First-principles data

## NaLi2AlF6 in I41/acd
DFT-HSE06 results
computed electronic band gap: 9.90 eV

## tetragonal CsCoAuAs in P4/nmm
DFT-r2SCAN results
mass density: 7.69 g/cm3
energy relative to the most stable decomposition products: 118 meV per atom
atomisation energy per atom: 3.25 eV/atom
total DOS at the Fermi energy: 0.34 per eV per atom

## cubic Sm<sub>2</sub>RhAu in Fm-3m
DFT-PBE results
V/N: 23.1 Å³ per atom

## monoclinic VRh<sub>3</sub>Ge<sub>4</sub> in Pm
DFT-r2SCAN results
V/N: 15.2 Å³ per atom

## Mn3CuC in Pm-3m
DFT-r2SCAN results
formation enthalpy: -0.02 eV/atom

## monoclinic K<sub>3</sub>Fe<sub>4</sub>S<sub>6</sub> in C2/m
DFT-r2SCAN results
net magnetization: 0.00 μ_B/atom

## hexagonal CsCr<sub>3</sub>Te<sub>3</sub> in P6<sub>3</sub>/m
DFT-PBE results
V/N: 28.1 Å³ per atom

## Ti3V2F15 in P2/m
r2SCAN+U results
formation enthalpy: -3.48 eV/atom

## orthorhombic CsTiF<sub>4</sub> in Cmmm
DFT-r2SCAN results
mass density: 3.70 g/cm3
atomisation energy per atom: 4.93 eV/atom

## ScCuIn in P-62m
DFT-r2SCAN results
formation enthalpy: -0.43 eV/atom

## monoclinic NaLiGeO<sub>3</sub> in Cc
DFT-r2SCAN results
V/N: 12.1 Å³ per atom

## monoclinic Li<sub>5</sub>MnO<sub>4</sub> in C2/m
DFT-PBE results
net magnetization: 0.00 μ_B/atom

## monoclinic AgMnFeO<sub>4</sub> in P2/m
r2SCAN+U results
largest local moment: 3.98 Bohr magnetons
net magnetization: 0.00 T
ferromagnetic stabilization energy relative to the lowest competing magnetic order: -25 meV per magnetic atom

## tetragonal TlTiF<sub>4</sub> in P4/mmm
DFT-r2SCAN results
V/N: 16.8 Å³ per atom

## cubic ScNi<sub>3</sub>B in Pm-3m
DFT-PBE results
mass density: 6.41 g/cm3
energy relative to the most stable decomposition products: 97 meV per atom
atomisation energy per atom: 5.36 eV/atom
total DOS at the Fermi energy: 0.78 per eV per atom

## hexagonal CaNi<sub>2</sub>B in P6<sub>2</sub>22
DFT-PBE results
computed electronic band gap: 0.00 eV

## K2TeSe3 in Cc
r2SCAN+rVV10 results
net magnetization: 0.00 μ_B/atom

## RaBa2Cl6 in P-62m
r2SCAN0 results
computed electronic band gap: 6.93 eV

## rhombohedral BaNi<sub>3</sub>V<sub>2</sub>O<sub>8</sub>(OH)<sub>2</sub> in R-3m
r2SCAN+U+rVV10 results
mass density: 4.66 g/cm3
energy relative to the most stable decomposition products: -20 meV per atom

## Ba3MnTc2O9 in R-3m, double counting: following, kelvin: 600
PBEsol+DMFT at 600 K results
relative DMFT spectral weight of the magnetic ions at the poorer gap edge (taken as 0 for no gap or a gap set by a wide band): 60 %

## Zn2P2Se6 in R-3
DFT-r2SCAN results
ε<sub>∞</sub> (r2SCAN): 7.17

## WOsPt in P21/m
DFT-r2SCAN results
formation enthalpy: -0.15 eV/atom

## CeNi3Al6 in P6/mmm
DFT-r2SCAN results
formation enthalpy: -0.46 eV/atom

## orthorhombic V<sub>2</sub>FeB<sub>4</sub> in Immm, no spin
DFT-PBE results
V/N: 8.3 Å³ per atom

## rhombohedral Cu<sub>3</sub>TaSe<sub>3</sub>S in R3m
DFT-HSE06 results
net magnetization: 0.00 μ_B/atom

## tetragonal Cs<sub>3</sub>TlF<sub>4</sub> in I4/mmm
DFT-r2SCAN results
V/N: 23.6 Å³ per atom

## barite-type strontium sulphate
r2SCAN+rVV10 results
V/N: 12.6 Å³ per atom
experiment: volume 12.79 Å³/atom (diffraction)

## rhombohedral strontium nitride iodide in R-3m
DFT-HSE06 results
V/N: 26.9 Å³ per atom
experiment: volume 26.83 Å³/atom (diffraction)

## rhombohedral SrPbLuSbO<sub>6</sub> in R3
DFT-r2SCAN results
computed smallest direct band-gap energy E<sub>g</sub>,dir: 4.00 eV

## orthorhombic Mn<sub>2</sub>TaO<sub>6</sub> in Cmmm
r2SCAN+U results
net magnetization: 0.78 μ_B/atom

## Al8SmSr in No. 123
DFT-r2SCAN results
mass density: 3.57 g/cm3
energy relative to the most stable decomposition products: 53 meV per atom
total DOS at the Fermi energy: 0.46 per eV per atom

## orthorhombic LiCo<sub>2</sub>VS<sub>4</sub> in Fmm2
DFT-r2SCAN results
mass density: 3.21 g/cm3
energy relative to the most stable decomposition products: 64 meV per atom
atomisation energy per atom: 4.31 eV/atom